DFT results

Pd3AuBiSn (P3m1) | LAK | DOS near EF (about ±0.2 eV) 0.469 states/eV per atom
aluminium nitride, -1.5% biaxial strain in the (0001) plane, other dimensions held | DFT-LDA (remark: without LO-TO splitting) | highest optical phonon frequency at Γ 756 cm⁻¹ [observed: AlN (F-43m): highest zone-centre phonon = 646 cm⁻¹ (film, infrared spectroscopic ellipsometry)]
Cd2Zn3Se4Te (Imm2) | Stillinger-Weber (force field) | volume per atom 25.7 Å³ per atom
CsInClBr (P4mm, #99) | vdW-DF-cx | volume per atom 32.1 Å³ per atom
CdHgS2 (R3m) | DFT (PBEsol) | volume per atom 25.1 Å³ per atom
ordered CsNiCl1.5I1.5 (Cm, #8), spins alternating (001) planes | DFT (PBE) | volume per atom 34.8 Å³ per atom
ordered In0.25Ga0.75Te0.5Se0.5 (P3m1, #156), +2% biaxial strain in the (0001) plane | PBE+D3(BJ) | unit-cell parameter a 4.077 Å | length of lattice vector c 16.12 Å | crystal density 5.274 g/cm^3 | avg. NN distance rNN 2.593 Å | shortest Ga–X distance (X in the first shell) 2.453 Å | longest Ga bond length in the first coordination shell 2.682 Å
cuprite (red copper oxide), at 9 GPa | GW (G0W0@PBEsol) | calculated Eg (direct) 1.031 eV [observed: Cu2O (Pn-3m) at ambient pressure: band gap = 2.1 eV (direct)]
CaSnSe2Te, ultrathin sheet, on the lattice of PbSnSe2Te | optB86b-vdW (remark: doubtful) | work function Φ 5.44 eV
ZrTi2TaSi8 (Pmm2) | DFT-LDA | heat of formation -0.63 eV/atom
platinum, at 1.5 GPa | DFT (PBE) | DOS near EF (about ±0.2 eV) 1.854 states/eV per atom | average Fermi velocity 4.168 10⁵ m/s | intraband plasma frequency ωp (isotropic average) 8.555 eV | orientation-averaged ρλ product 3.566 10⁻¹⁶ Ω m² [observed: Pt (fcc, Fm-3m) at ambient pressure: plasma energy = 5.15 eV (optical)]
ordered Ta1.5Nb0.5O5 (Pm, #6) | HSE06@PBE | calculated Eg (direct) 4.551 eV
KGe3P3 (Pmc21), +2.4% biaxial strain in the (001) plane | DFT (PBE) | calculated energy band gap 1.02 eV
CuGaCl4 (P2/m, #10) | PET-OMAD-S+D3(BJ) (machine-learned potential) | lowest q = 0 optical phonon frequency ν_opt (minus sign if imaginary) -33.32 cm⁻¹
Ru2Rh (C2/c, #15) | r2SCAN meta-GGA | unit-cell parameter a 8.119 Å | unit cell dimension b 4.691 Å | length of lattice vector c 5.076 Å | crystal density 12.42 g/cm^3 | avg. NN distance rNN 2.647 Å | lattice angle β of the conventional cell 122.4 °
TiCoPd3Si10 (R3m) | AM05 (remark: doubtful: it includes the strain energy of another functional's geometry) | heat of formation -0.35 eV/atom